DFT results

1. BaAg2Ge2 [I4/mmm]: r²SCAN calculated band gap 0.00 eV
2. Mg3Te2I2 [P-4m2]: HSE06 calculated band gap 3.80 eV
3. ThRh [Cmcm]: r²SCAN+rVV10 calculated band gap 0.00 eV; vs measured: band gap 0 eV (B_f, a metal, no gap)
4. SrCu2O2 [I4_1/amd]: DD-r²SCANH with spin-orbit coupling calculated band gap 3.53 eV; vs measured: band gap 3.3 eV
5. Ca3(CN2)S2 [P-3m1]: r²SCAN calculated band gap 3.18 eV
6. LiNpO4 [Cmmm]: DD-r²SCANH with spin-orbit coupling calculated band gap 2.59 eV
7. CdI2-type vanadium diiodide: r²SCAN+rVV10 calculated band gap 2.16 eV
8. rubidium germanium chloride [R3c]: r²SCAN+rVV10 calculated band gap 3.36 eV; vs measured: RbGeCl3 (P21/m): optical gap 3.9 eV (powder, UV-visible absorption edge)
9. SrBe2Si2O7 [Pmn2_1]: HSE06 calculated band gap 7.36 eV
10. InTiSBr5 [P2/m], start: r²SCAN: GW (G₀W₀@r²SCAN) calculated band gap 3.22 eV
11. BaAu2Te2 [P-3m1]: r²SCAN+rVV10 calculated band gap 0.00 eV
12. ZrCu4Al8 [I4/mmm]: BEEF-vdW calculated band gap 0.00 eV
13. TlCdAsS3 [Pmn2_1]: HSE06 calculated band gap 2.34 eV
14. RbLiMgO2 [I-4m2]: HSE06 calculated band gap 5.00 eV
15. LuSbO4 [Cmmm]: HSE06 calculated band gap 3.20 eV
16. hexagonal InGaO3 [P6_3/mmc]: HSE06 calculated band gap 3.34 eV; vs measured: InGaO3 (β-Ga2O3 type, C2/m): band gap 3.3 eV (approximate)
17. KAg2TaS4 [I-42m]: HSE06 calculated band gap 2.84 eV
18. CdAlCl4 [P-1]: HSE06+D3 calculated band gap 3.83 eV
19. Na2SrMgV2O8 [P-3m1]: DD-r²SCANH with spin-orbit coupling calculated band gap 6.82 eV
20. BaPbTi2O6 [R3m]: HSE06 calculated band gap 3.74 eV
21. Tl2BeTe2 [P-4m2]: HSE06 calculated band gap 0.00 eV
22. Ac2BiI2 [P-3m1]: rev-vdW-DF2 calculated band gap 0.00 eV
23. sodium yttrium sulfide [R-3m]: r²SCAN calculated band gap 2.71 eV; vs measured: NaYS2 (R-3m): band gap 4.01 eV (doped, band edge in photoluminescence excitation)
24. SrWS4 [I-42m]: HSE06 calculated band gap 1.57 eV